First-principles data

Crystal & Space group & Theory & Atomic volume [Å³ per atom] & expt. \\
\hline
monoclinic B$_2$C$_{18}$O$_4$F$_{12}$ & P2$_1$/c, no. 14 & r²SCAN & 11.8 & volume 11.63 Å³/atom (291 K, diffraction) \\
Ti5CN4 & R-3m & r²SCAN & 9.6 & - \\
tetragonal Rb$_4$HfSe$_4$ & P4$_2$/nmc, no. 137 & r2SCAN+rVV10 & 37.6 & - \\
triclinic Zr$_5$C$_4$ & P$\bar{1}$, no. 2 & r²SCAN & 14.6 & - \\
tetragonal Ti$_5$Te$_4$ & I4/m, no. 87 & r2SCAN+rVV10 & 22.4 & volume 21.65 Å³/atom (diffraction) \\
cubic CdIn$_2$S$_4$ & - & r²SCAN & 23.2 & volume 22.48 Å³/atom (diffraction) \\
monoclinic Fe$_2$Co$_5$Ni$_5$ & C2/m, no. 12 & r²SCAN & 10.8 & - \\
InGa3O6 & Cm & r²SCAN & 11.7 & - \\
tetragonal GdRh$_2$Zn & P4/mmm, no. 123 & r²SCAN & 16.5 & - \\
monoclinic CuSn$_2$Sb$_3$ & Cm, no. 8 & r2SCAN+rVV10 & 27.5 & - \\
CuZnGaS3 & I-42d & HSE06 & 19.3 & - \\
monoclinic Ta$_5$Nb$_5$Mo$_2$ & C2/m, no. 12 & r²SCAN & 17.6 & - \\